First-principles data

Task: estimate the DFT (PBEsol) result for Ag5InF8 (space group #82) (remark: without LO-TO splitting).
Answer: ω_max(Γ) 403 1/cm

Task: estimate the r2SCAN meta-GGA result for Na2RuBr6 (space group #225).
Answer: formation energy per atom -1.04 eV per atom

Task: estimate the DFT-LDA result for ordered In0.5Al1.5NAs (space group #8).
Answer: formation energy per atom -0.50 eV per atom

Task: estimate the DFT (PBEsol) result for LiYRhAs (space group #216).
Answer: hole conductivity effective mass (directional harmonic mean) 0.278 m_e, VRH shear modulus G 40.48 GPa, Hill-averaged Young's modulus 108.3 GPa, elastic stiffness constant C11 151.3 GPa and elastic stiffness constant C12 90.84 GPa

Q: What does DFT (PBEsol) give for Zr2Cd (space group #139)?
A: The wavenumber of the lowest-lying optical phonon at the Brillouin zone centre (negative if imaginary) is 101.0 1/cm, the phonon resistivity ρ_ph perpendicular to c at T = 300 K is 26.90 μΩ-cm, the phonon-limited electrical resistivity ρ_c at 300 K is 29.52 μΩ-cm, the electron-phonon coupling strength λ is 0.431 and the electron mean free path at 300 K is 5.486 nm.

Q: What does r2SCAN meta-GGA give for Sn7Si (space group R3m) (-0.75% biaxial strain in the (11-20) plane)?
A: The wavenumber of the lowest-lying optical phonon at the Brillouin zone centre (negative if imaginary) is 30.95 1/cm.

Task: estimate the r²SCAN+D3(BJ) result for Cs2Na2HgSb2 (space group #166) (constrained to the Cs2Na2HgAs2 lattice).
Answer: computed bandgap 1.16 eV

Task: estimate the DFT (PBEsol) result for SiGe (space group R-3m) (remark: without LO-TO splitting).
Answer: ω_max(Γ) 481 1/cm
Measurements on Si0.5Ge0.5 (diamond-type random alloy, Fd-3m) find a highest zone-centre phonon of 490 cm⁻¹ (film, 300 K, Raman scattering).

Task: estimate the HSE06 hybrid DFT result for ordered Rb0.5K0.5SbS2 (space group #5) (+1.6% biaxial strain parallel to (001), zero out-of-plane strain).
Answer: computed bandgap 2.51 eV

Q: What does rev-vdW-DF2 give for Si3C (space group P63mc) (on the lattice of Ge3C)?
A: The computed bandgap is 0.00 eV.

Q: What does r2SCAN meta-GGA give for MoN2 (space group #187) (biaxially strained by -1% in the (0001) plane)?
A: The wavenumber of the lowest-lying optical phonon at the Brillouin zone centre (negative if imaginary) is 581.5 1/cm, the average lattice thermal conductivity at 300 K is 168.7 W/m-K, the phonon thermal conductivity perpendicular to the c-axis at 300 K is 156.2 W/m-K, the lattice thermal conductivity κ_L along c at 300 K is 193.8 W/m-K and the isotopically pure lattice thermal conductivity κ_pure at 300 K, averaged over x, y and z is 234.4 W/m-K.

Q: What does r²SCAN+D4 give for ordered Sr0.25Ca0.75O (space group #221)?
A: The static dielectric constant κ is 17.9.

Q: What does DD-r²SCANH give for HfSn2S6 (space group R-3) (at 1 GPa)?
A: The computed minimum direct energy gap is 2.111 eV.

Q: What does OFR2 give for ZrGeSb (space group #129) (+2% [001] uniaxial strain, lateral dimensions fixed)?
A: The electronic density of states near the Fermi level (within about 0.2 eV) is 0.340 states/eV per atom, the strain energy E_s is 4.617 meV per atom and the uniaxial stress σ (positive in tension) is 3.989 GPa.

Q: What does HSE06 hybrid DFT give for corundum V2O3 (space group R-3c) (-1% biaxial strain in the (11-20) plane) (remark: doubtful: it relaxed to a cell whose proportions differ from the given one's by over 8%)?
A: The average volume per atom is 10.0 A^3/atom.
As measured, unstrained V2O3 (R-3c) has a volume of 9.88 Å³/atom (diffraction).

Task: estimate the SCAN+rVV10 result for La2InSn (space group #123) (constrained to the La2InGa lattice).
Answer: electronic density of states near the Fermi level (within about 0.2 eV) 0.914 states/eV per atom and mean Fermi velocity ⟨v_F⟩ 3.573 10⁵ m/s

Task: estimate the WC result for HfScAu8Zn2 (space group P-1) (at 4.5 GPa).
Answer: electronic density of states near the Fermi level (within about 0.4 eV) 0.337 states/eV per atom

Q: What does r2SCAN meta-GGA give for K3Ag3P2 (space group #166)?
A: The electron band mass is 0.31 m_e.

Q: What does MACE-MPA-0 (machine-learned potential) give for BaNbRhAs2 (space group #119) (remark: without LO-TO splitting)?
A: The ω_max(Γ) is 207 1/cm.

Q: What does r2SCAN meta-GGA give for HfZrCo2Zn (space group #44) (+2.25% [010] uniaxial strain, lateral dimensions fixed) (remark: without LO-TO splitting)?
A: The ω_max(Γ) is 241 1/cm.

Task: estimate the DFT (PBEsol) result for K2CrOCl5 (space group #8) (remark: doubtful).
Answer: hole conductivity effective mass (directional harmonic mean) 7.348 m_e

Q: What does HSE06 hybrid DFT give for YAuSSe (space group Cmm2)?
A: The formation energy per atom is -1.35 eV per atom.

Q: What does AM05 give for La2CCl (space group #166)?
A: The average volume per atom is 22.9 A^3/atom.
Experimentally, it has a volume of 23.54 Å³/atom (diffraction).

Q: What does r2SCAN meta-GGA give for chalcopyrite AgAlTe2 (biaxially strained by -0.8% in the (110) plane)?
A: The static dielectric constant κ is 9.5.